Simulation summary

- CsAlH5As3O12 in Cc: r²SCAN, static, by perturbation theory zero-frequency NLO coefficient d for co-polarized fields, maximized over direction 0.33 pm/V, powder d_eff in the static limit 0.24 pm/V
- LiMg2Ga2 in R-3m: DFT-PBEsol volume per atom 18.3 A^3/atom
- Nb3TcH8 in Pm-3m: linear response in PBEsol λ_e-ph 0.42
- CaMg4Hg in Cmcm: a learned potential, which relaxed it where DFT didn't average atomic volume at the MLIP-relaxed geometry 24.91 A^3/atom, E_form (relaxed and evaluated with an ML potential) -0.194 eV per atom, energy relative to competing phases after MLIP-only relaxation 38 meV atom⁻¹
- ReO3-type CaHfF6: DFT-r2SCAN net magnetic moment μ 0.00 Bohr magnetons per atom
- CoBe in Pm-3m: DFT-r2SCAN reflectance at a wavelength of 58.4 nm from time-dependent density functional theory 17.0 %, reflectance at a wavelength of 30.4 nm from time-dependent density functional theory 0.89 %, absorption length at 58.4 nm (TDDFT) 6.8 nm, absorption length at 30.4 nm (TDDFT) 23.8 nm
- KCu3S2 in C2/m: HSE06 with spin-orbit coupling calculated VBM–CBM gap 1.53 eV; vs experiment: band gap 1.46 eV (powder, UV-vis absorption)
- CaZn2AsP in P3m1: a fit to the RPA's screening (on r²SCAN's bands) reciprocal screening length 1.26 Å⁻¹
- barium metaniobate in P4: DFT-r2SCAN minimum principal strain per unit electric field along the polar axis -9.1 pC/N, max. thickness-shear k² 11.5 %, maximum effective transverse piezoelectric coefficient e31,f 2.88 C m⁻², maximum piezoelectric energy-harvesting FOM (e31,f)²/(ε_0ε_r) 21.4 GPa
- ThSnSb in P4/nmm: isotropic Eliashberg theory in PBEsol isotropic Eliashberg T_c 0.6 K
- CdSc2S4 thiospinel: DFT-r2SCAN mass density 3.51 g/cm3, formation energy ΔE_cp relative to the most competing phases -22 meV atom⁻¹, E_coh 4.81 eV per atom
- Na2LiAlF6 in P2_1/c: DFT-r2SCAN static dielectric constant 6.9
- SrTa4O11 in P6_322: r²SCAN+rVV10 maximum n⁷p²/(ρv) for Brillouin scattering 235.2 10⁻⁹ m² s/kg, pressure derivative of the average refractive index (dn/dP) -0.35 10⁻³ per GPa, maximum acousto-optic figure of merit M_2 for longitudinal waves 3.90 10⁻¹⁵ s³/kg
- CsCON in R3c, spin polarisation off: DFT-r2SCAN mass density 3.67 g/cm3, E_coh 5.08 eV per atom
- NaGaSe2 in I-42d: r²SCAN+rVV10 mass density 4.04 g/cm3, E_coh 3.39 eV per atom
- La5As2O10(N3) in C2/m: r²SCAN+rVV10 calculated VBM–CBM gap 3.87 eV